Computed values

compound, symmetry, case, method, remark, result, measured
monoclinic RbCdClBr2, P2_1/m, (001) plane strained biaxially by -1.5%, r²SCAN, -, "lowest ω_opt(Γ) (< 0 if imaginary) 40.66 cm-1; orientationally averaged electronic relative permittivity εr,∞ 3.069; directionally averaged long-wavelength refractive index 1.752", -
wurtzite zinc telluride, P6_3mc, (0001) plane strained biaxially by +2.4%, r2SCAN0, -, computed direct band gap 2.983 eV, "ZnTe (P63mc): band gap = 2.3 eV (nanostructure, micro-photoluminescence of single nanowires at room temperature)"
Ta4Ni3, P6/mmm, -, HSE06, -, average DOS within approximately ±0.4 eV of the Fermi level 0.657 states/eV per atom; Hill-averaged shear modulus GH 129.0 GPa; modulus of elasticity (Hill average) 325.4 GPa; second-order elastic constant C11 433.9 GPa; second-order elastic constant C12 120.2 GPa; second-order elastic constant C13 126.8 GPa, -
rhombohedral Hf2WGa3, R-3m, lattice fixed to that of Hf2WAl3, HSE06, -, lowest ω_opt(Γ) (< 0 if imaginary) 73.18 cm-1, -
CsHF, C2/m, -, r²SCAN, doubtful: two programs disagree under PBEsol, shortest H–X distance (X in the first shell) 0.753 Å; longest H bond length in the first coordination shell 0.753 Å, -
orthorhombic TiNbRu3Ga, Amm2, -, HSE06, -, computed band gap 0.00 eV, -
monoclinic YAgSSe, P2_1, -, GGA-PBEsol, -, K0 64 GPa, -
orthorhombic In2Al2As3N, Amm2, -, HSE06, -, average DOS within approximately ±0.2 eV of the Fermi level 0.060 states/eV per atom, -
trigonal ScIn2N3, P-3m1, (0001) plane strained biaxially by -1.5%, GGA-PBEsol, doubtful, ε(0) 36.1, -
NbMo, Cmm2, -, r²SCAN, -, average DOS within approximately ±0.2 eV of the Fermi level 0.654 states/eV per atom; ħω_p (directional average) 7.287 eV; direction-averaged resistivity scaling figure of merit (ρ0λ) 7.379 10⁻¹⁶ Ω m², -
SrMgCu2Ga2, P-3m1, -, HSE06, -, average DOS within approximately ±0.2 eV of the Fermi level 0.334 states/eV per atom, -
In2AlP2As, I-4m2, -1.6% biaxial strain in the (001) plane, PET-OMAD-S+D3(BJ) (machine-learned potential), -, E_strain 3.467 meV/atom; average of the two in-plane principal stresses (tension taken as positive) -1.486 GPa, -
1T-Sc2CCl2, P-3m1, -, r2SCAN+D3(BJ), -, lowest ω_opt(Γ) (< 0 if imaginary) 129.2 cm-1, -
rhombohedral Pb4SnSTe4, R3m, -, GGA-PBEsol, -, Debye temperature from elastic constants 198.6 K, -
tetragonal Cs2MoOF5, I4mm, -, r2SCAN+D3(BJ)-ATM, -, volume 20.7 Å³/atom, -
rhombohedral Na4BaSb2, R-3m, -, GGA-PBEsol, -, K0 24 GPa, -
rhombohedral LiMgP, R-3m, -, PET-OMAD-S+D3(BJ) (machine-learned potential), -, K0 58 GPa, -
trigonal LaMnBiO6, P312, -, MS0, not the ground state, largest atomic spin magnetic moment 2.699 μ_B, -
tetragonal strontium carbide, -, (110) plane strained biaxially by +2.4%, PBEsol0, -, computed direct band gap 4.411 eV, -
B19 WIr, -, (001) plane strained biaxially by +1.6%, r²SCAN, -, average DOS within approximately ±0.2 eV of the Fermi level 0.589 states/eV per atom; mean magnitude of the group velocity on the Fermi surface 5.982 10⁵ m/s; E_strain 17.01 meV/atom; average of the two in-plane principal stresses (tension taken as positive) 11.34 GPa, -
monoclinic CdAl2GeSbAs3, Cm, -, OFR2, -, E_form -0.25 eV per atom, -
rhombohedral InSnSb2, R-3m, -, LDA, doubtful, average DOS within approximately ±0.2 eV of the Fermi level 0.537 states/eV per atom, -
triclinic Mg2BeHgZn2TeS5, P1, -, LDA, doubtful: it includes the strain energy of another functional's geometry, alloy formation enthalpy from the C2 parent compounds Mg2BeHgZn2Te6 and Mg2BeHgZn2S6 10.14 meV/atom, -
monoclinic AgAsO2, P2_1/m, -, GGA-PBEsol, -, conduction-band effective mass 0.53 m_e, -